Simulation summary

BaCaTa2O6 (P4/mmm), pressurized to 10 GPa
functional: DFT-r2SCAN
density of states within about 0.2 eV of the Fermi level: 0.228 states/eV per atom

L10 NiFe
functional: DFT-r2SCAN
density of states within about 0.2 eV of the Fermi level: 0.610 states/eV per atom
mean Fermi velocity: 5.046 10⁵ m/s
spin polarisation near the Fermi level: -53.27 %
shear modulus (Hill average): 82.83 GPa
Young's modulus (Hill average): 217.9 GPa
elastic constant C11: 355.4 GPa

Ni4AgAuSn2 (R3m)
functional: WC
remark: doubtful: it includes the strain energy of another functional's geometry
formation energy: 0.0 eV per atom

Au8Sb3As (P4mm)
functional: DFT-r2SCAN
remark: doubtful: it includes the strain energy of another functional's geometry
formation energy: 0.1 eV per atom

GaScO3 (Cm), +3.6% shear strain between [001] and [010]
functional: rev-vdW-DF2
calculated band gap: 2.9 eV

InAl3O6 (R-3)
functional: r2SCAN+rVV10
remark: doubtful: it includes the strain energy of another functional's geometry
formation energy: -3.0 eV per atom

Pd2Co2SeSTe2 (P3m1)
functional: DFT-PBE
density of states within about 0.2 eV of the Fermi level: 0.789 states/eV per atom

Ru2PtNi (P3m1)
functional: PET-OMat-S (machine-learned potential)
formation energy: 0.0 eV per atom

AlCo (Pm-3m), at the lattice parameters of HfCo
functional: DFT-PBE
mean Fermi velocity: 3.316 10⁵ m/s
largest spin moment on one atom: 0.505 μB

FeB (Pnma), -1.5% [100] uniaxial strain
functional: MS2
density of states within about 0.2 eV of the Fermi level: 0.530 states/eV per atom
spin polarisation near the Fermi level: -64.41 %
largest spin moment on one atom: 1.194 μB
measured: unstrained FeB (Pnma): ordered moment = 1.1 μB (for Fe, 4 K, magnetisation)

Zr2TiSnS8 (C2/m)
functional: DFT (LDA)
calculated band gap: 0.0 eV

Mo4SSe7 (P3m1), +1% biaxial strain in the (0001) plane, other dimensions held
functional: DFT (LDA)
electron effective mass: 0.69 electron masses

cubic perovskite YAlO3
functional: DFT-PBE
elastic constant C44: 146.5 GPa
Poisson's ratio (Hill average): 0.222
longitudinal speed of sound in a polycrystal: 8.510 km/s
transverse speed of sound in a polycrystal: 5.090 km/s
elastic Debye temperature: 772.2 K
measured: YAlO3 (perovskite structure, Pnma): longitudinal speed of sound = 8.12 km/s (polycrystal), transverse speed of sound = 4.57 km/s (polycrystal)

GaAl3O6 (Cm), -2% equibiaxial strain in (100)
functional: DFT (LDA)
calculated smallest direct gap: 3.815 eV
measured: GaAl3O6 (alloy, R-3c): band gap = 7.88 eV (film, XPS energy-loss onset)

PbHgSTe (Pmm2)
functional: PET-OMAD-S (machine-learned potential)
bulk modulus: 30 GPa

NiZnSSe (Cm)
functional: MACE-MPA-0 (machine-learned potential)
elastic Debye temperature: 256.1 K